First-principles data

Ga6Al2P3As5 (space group Pm), neutral phosphorus-on-arsenic antisite defect (P_{As}) (site 2 of 5), pure-element reservoirs, 32-atom supercell by rSCAN (remark: doubtful: it includes the strain energy of another functional's geometry) → ΔEf -0.16 eV
SrMgH4 (space group Cmc21), (010)-oriented surface, 13.3 Å thick by HSE06 → E_vac − E_VBM 5.49 eV
LaP2 (space group Cc), Zr substituting for La (site 2 of 4), 1 in 8 by rev-vdW-DF2 → calculated maximum bandgap in the neighbourhood of the Fermi energy 0.345 eV, calculated E_gap (HOMO-LUMO) 0.000 eV
Ga3Al2As3Sb2 (space group Cm), (010)-oriented surface, 4.1 Å thick by GGA-PBEsol → E_vac − E_VBM 5.17 eV
monostrontium ruthenate (SrRuO3) (space group I4/mcm) by rMS-RPBEl → D(E) averaged from about 0.4 eV below to about 0.4 eV above EF 0.340 states/eV per atom, spin polarization near the Fermi level -52.03 %, largest local magnetic moment (spin contribution) 1.385 μB [measured: SrRuO3 (Pnma): ordered moment 1.4 μB (for Ru, at a low temperature, by neutron diffraction, on a powder)]
Fr2ScInCl6 (space group Fm-3m), (110) surface, 7.7 Å film by GGA-PBEsol → surface formation energy 0.10 J m-2
Ge6SiC (space group Cm), (010)-oriented surface, 3.8 Å thick by HSE06 → E_vac − E_CBM 4.12 eV
Hf2TiVN4 (space group R-3m), (11-20)-oriented surface, 7.7 Å thick by r²SCAN → total magnetic moment per atom 0.34 μB per atom
Cu3In2 (space group P-3m1), (0001) surface, 16.1 Å film by GGA-PBEsol → surface formation energy 1.08 J m-2
Ti6Ag3Au5 (space group Amm2) by r²SCAN (remark: doubtful) → D(E) averaged from about 0.4 eV below to about 0.4 eV above EF 0.538 states/eV per atom
Ta3Si2 (space group P4/mbm) by GGA-PBEsol → Debye characteristic temperature from elastic data 408.5 K
RhCoZnAl (space group F-43m), (110)-oriented surface, 4.1 Å thick by GGA-PBEsol → E_vac − EF 4.66 eV
ordered In0.8Ga0.2P (space group I-4m2) by r²SCAN → atomic volume 24.6 Å³/atom
MnAgAl2 (space group P4/mmm) by PET-OMat-S (machine-learned potential) → lowest Γ-point phonon frequency excluding acoustic modes (imaginary reported as negative) 75.51 cm^-1
YCuAl2 (space group C2/m), neutral aluminum vacancy (V_{Al}), supercell of 36 atoms by r²SCAN → average displacement of first-nearest-neighbor atoms away from the defect site -0.014 angstrom, max. displacement of host atoms 0.150 angstrom
SnGe4Si (space group I-4m2) by HSE06 → E_form 0.06 eV atom⁻¹
Zr2TiCN2 (space group P3m1), tin-for-zirconium substitution (Sn_{Zr}) (next to 3 C and 3 N), on 1 of 8 sublattice sites by GGA-PBEsol → D(E) averaged from about 0.4 eV below to about 0.4 eV above EF 0.327 states/eV per atom
Rb3Cd2Cl7 (space group I4/mmm) by vdW-DF3-opt1 (remark: doubtful: it includes the strain energy of another functional's geometry) → E_form -1.73 eV atom⁻¹
Cs3Ag2Cl3IBr (space group I-4m2) by LAK (remark: doubtful: it includes the strain energy of another functional's geometry) → ΔH_mix relative to Cs3Ag2Cl3Br2 (I4/mmm) and Cs3Ag2Cl3I2 (I4/mmm) -1.686 meV per atom
SrRuTeO6 (space group P312) by r²SCAN+rVV10 → atomic volume 14.0 Å³/atom
La7In (space group Fm-3m), lead-for-indium substitution (Pb_{In}), on 1 of 4 sublattice sites by r²SCAN+SOC → ΔE_sub -0.33 eV
platinum dibismuthide (PtBi2) (space group P-3m1), neutral platinum vacancy (V_{Pt}), Bi-rich case, periodic cell with 27 atoms by GGA-PBEsol → ΔEf 0.52 eV
ordered MgSb0.5As1.5 (space group Cmc21) by sX-LDA → calculated electronic band gap 0.79 eV
ordered Hf0.25Zr0.75S2 (space group P2/m), two-dimensional crystal, layer number N = 1 by rev-vdW-DF2 → E_vac − E_VBM 6.59 eV